First-principles data

Task: estimate the r²SCAN+rVV10 result for Be2(PO4)(OH)·2H2O (P21/c).
Answer: H 1s PDOS per atom integrated over occupied states 0.4, barycentre of the filled part of the H 1s band referenced to the valence band edge E_v -6.38 eV, P 3p PDOS per atom integrated over occupied states 1.1, barycentre of the filled part of the P 3p band referenced to the valence band edge E_v -4.90 eV, O 2p PDOS per atom integrated over occupied states 5.0 and barycentre of the filled part of the O 2p band referenced to the valence band edge E_v -2.92 eV

Q: What does r²SCAN+U+rVV10 give for Rb2CoCl4 (Pnma)?
A: The mean atomic volume is 29.3 Å³/atom.
When it is measured, the volume is 30.68 Å³/atom (diffraction).